formula, symmetry, case, observed, functional, remark, electron affinity χ [eV]
titanium(IV) oxide (TiO2), Pnma, "(001) facet, 4.5 Å slab", "TiO2 (rutile, P42/mnm): electron affinity = 4 eV (single crystal, vacuum-reduced n-type, derived using Au work function 4.9 eV, Au Schottky barrier height)", PBE, -, 4.27
Sc2GaN3, I4/mmm, "(001) surface, 6.6 Å film", -, BLYP, -, 2.14
Na2TaNbO6 (11-20), R-3, 11.0 Å slab, -, PBEsol, -, 3.73
ordered Mg0.5Cd0.5I2, C2/m, "two-dimensional structure, number of layers: 1", -, LDA, -, 4.35
Ge2SSe, -, "Al substituting for Ge (next to 2 S and 1 Se) in a sheet, 25% Al", -, LAK, doubtful, 3.21
ordered In0.4Al0.6P (100), Imm2, 4.0 Å slab, -, PBE, -, 3.67
hexagonal yttrium(III) oxide (0001), P-3m1, 5.9 Å slab, Y2O3 (Ia-3): electron affinity = 1.84 eV, HSE06@PBE, -, 2.09
wurtzite indium monophosphide (10-10), -, 3.6 Å slab, "InP (zincblende, F-43m): electron affinity = 4.38 eV", HSE06@PBE, -, 3.39
δ-gallium monoselenide, P63mc, "two-dimensional structure, number of layers: 1", GaSe (phase not stated): electron affinity = 3.35 eV, PBE+D3(BJ), -, 3.81
MgGeO3, C2/m, "(100) surface, 12.4 Å film", -, r2SCAN, -, 4.72
Al2CS (11-20), R3m, 5.2 Å slab, -, PBEsol, -, 4.42
GeS, -, sheet, -, HSE06, -, 3.10
GeO2, -, "(001) film, about 7 Å thick, with Ti for the outermost Ge", -, SCAN, -, 3.81
Si5C (100), I-4m2, "5.4 Å slab, dangling bonds saturated with H", -, PBE, -, 3.83
ordered Ge0.75Si0.25 (11-20), P3m1, "7.9 Å slab, dangling bonds saturated with H", -, PBEsol, -, 3.32
ordered PtS0.25Se1.75, Pm, "two-dimensional structure, number of layers: 1", -, PBE+D3(BJ), doubtful, 4.24